PtCo3SnS2 in R-3m
functional: PET-OMat-S (machine-learned potential)
elastic constant C44: 47.55 GPa

LiPdZn2 in Fm-3m, at 5 GPa
functional: r2SCAN
lattice constant a: 5.944 Å
density: 7.723 g/cm³
mean distance to the nearest neighbour: 2.574 Å
mean distance from the Zn site to its 8 nearest neighbours: 2.574 Å

L12 PdCu3
functional: PET-OMAD-S (machine-learned potential)
volume: 12.2 Å³/atom
lab value: volume 12.56 Å³/atom (diffraction)

LuTiSeO6 in P312
functional: PBEsol
energy of formation: -2.32 eV/atom

Mg2CdZnO4 in P3m1, +2.4% biaxial strain in the (11-20) plane
functional: PBE
remark: without LO-TO splitting
top optical phonon: 578 cm-1

Hf2AlC MAX phase
functional: LDA
remark: doubtful: it includes the strain energy of another functional's geometry
energy of formation: -0.73 eV/atom

Ga4SbAs3 in P-43m
functional: PBEsol
energy of formation: -0.23 eV/atom

NbReS4 in P-6m2
functional: LDA
volume: 17.3 Å³/atom

Pb2ZrSnO6 in Pmm2, +0.5% biaxial strain in the (001) plane
functional: PBE
hole mass (harmonic mean over directions): 0.685 m_e
energy relative to the unstrained cell: 0.459 meV/atom
mean in-plane stress, positive in tension: 1.104 GPa

InScO3 in P63/mmc, on the lattice of InGaO3
functional: PBE
mean distance to the nearest neighbour: 2.038 Å
mean distance from the Sc site to its 5 nearest neighbours: 1.990 Å

GeSi2 in Imma, at 6 GPa
functional: PBEsol
volume: 19.7 Å³/atom

SnReSe2Te2 in Pm
functional: r2SCAN+rVV10
volume: 25.8 Å³/atom